* As3BiPu4 (Pm-3m): rVV10 atomic volume 28.2 Å³ per atom
* Al4Gd2NiSi2 (I4/mmm): MACE-MPA-0 (machine-learned potential) atomic volume 18.4 Å³ per atom
* C2GaMo4Ni (P-6m2): GGA-PBEsol atomic volume 12.7 Å³ per atom
* ordered MgSn0.5Si0.5N2 (I-4), ε_biax = -4.5% in the (001) plane: r²SCAN atomic volume 11.7 Å³ per atom
* BaSrCd2 (R3m): MACE-MPA-0 (machine-learned potential) atomic volume 43.0 Å³ per atom
* Ta2WVTe8 (P3m1), -0.8% biaxial strain in the (0001) plane: r2SCAN+rVV10 atomic volume 26.5 Å³ per atom
* C2Ge3Zn (P3m1): r²SCAN atomic volume 15.5 Å³ per atom
* pyrochlore Ca2O7Ta2, ε_biax = -2% in the (001) plane: GGA-PBEsol atomic volume 12.5 Å³ per atom; vs experiment: unstrained Ca2O7Ta2 (Fd-3m): volume 12.67 Å³/atom (diffraction)
* Na2MnSnTe4 (P-4): LDA atomic volume 32.6 Å³ per atom
* Ag8Fe (I4/mmm): GGA-PBEsol atomic volume 16.2 Å³ per atom
* PoY (P6_3/mmc): HSE atomic volume 31.5 Å³ per atom; vs experiment: PoY (Fm-3m): volume 30.53 Å³/atom (diffraction)
* AuCsHgSe2 (Cmme): r²SCAN atomic volume 32.2 Å³ per atom
* ordered Ta0.25Nb0.75Au2 (Immm): GGA-PBEsol atomic volume 16.8 Å³ per atom
* Ba2I6Sr (P-62m): r²SCAN atomic volume 41.0 Å³ per atom
* Co2Ni3Pt2 (Cmmm): r²SCAN atomic volume 12.3 Å³ per atom
* Al5Ru6W (Cmmm): GGA-PBEsol atomic volume 13.4 Å³ per atom
* BaPO3 (Fm-3m): GGA-PBEsol atomic volume 11.9 Å³ per atom
* 36H-SiC (P3m1), +4.5% uniaxial strain along [0001]: r²SCAN atomic volume 10.7 Å³ per atom; vs experiment: unstrained SiC (P3m1): volume 10.33 Å³/atom (diffraction)
* KNaPRb (P6_3mc): r²SCAN atomic volume 32.1 Å³ per atom
* FeCoSe3 (Cmc21): PET-OMat-S (machine-learned potential) atomic volume 16.0 Å³ per atom
* Hg3NiTi8 (P4/mmm): PET-OMat-S (machine-learned potential) atomic volume 17.5 Å³ per atom
* Magnéli phase O17V9, ε_biax = -0.75% in the (001) plane: r²SCAN atomic volume 9.8 Å³ per atom; vs experiment: unstrained O17V9 (P-1): volume 9.96 Å³/atom (diffraction)
* CrGeO3 (Pmma), AFM, alternating (100) planes: LDA atomic volume 11.5 Å³ per atom
* Ge2Sn4Se5Te (P3m1): OFR2 atomic volume 25.8 Å³ per atom
* TiPtAl2 (P4/mmm): mBEEF atomic volume 15.0 Å³ per atom
* Cu3Ni2Ru (Pm): MACE-MPA-0 (machine-learned potential) atomic volume 12.0 Å³ per atom
* ordered Ga0.25Al0.75As0.5P0.5 (Pm), -3% [010] uniaxial strain: r²SCAN atomic volume 21.2 Å³ per atom
* Pd2Zn3 (P-3m1): TM (remark: doubtful: the cell isn't fully relaxed) atomic volume 15.6 Å³ per atom
* Ba2S6SnTi (P4mm), ε_biax = -2.4% in the (001) plane: r²SCAN atomic volume 25.7 Å³ per atom
* CV (P-6m2): WC atomic volume 9.1 Å³ per atom; vs experiment: CV (Fm-3m): volume 9.14 Å³/atom (diffraction)
* F6PbSr (R-3): GGA-PBEsol atomic volume 22.2 Å³ per atom; vs experiment: F6PbSr (P42/mmc): volume 15.20 Å³/atom (diffraction)
* La4PdPt3Si4 (P1), Cm ordered phase: r²SCAN atomic volume 22.3 Å³ per atom